Calculated properties

CsScBr2Cl in No. 123, +2.25% biaxial strain parallel to (110), zero out-of-plane strain by PET-MAD-S 1.6 (machine-learned potential) => E(ε) − E(0) 6.891 meV per atom, ⟨σ_∥⟩ (tension positive) 1.524 GPa
CuZn in No. 123 by PBEsol => cell volume per atom 12.4 Å3/atom; vs measured: CuZn (Pm-3m): volume = 12.77 Å³/atom (diffraction)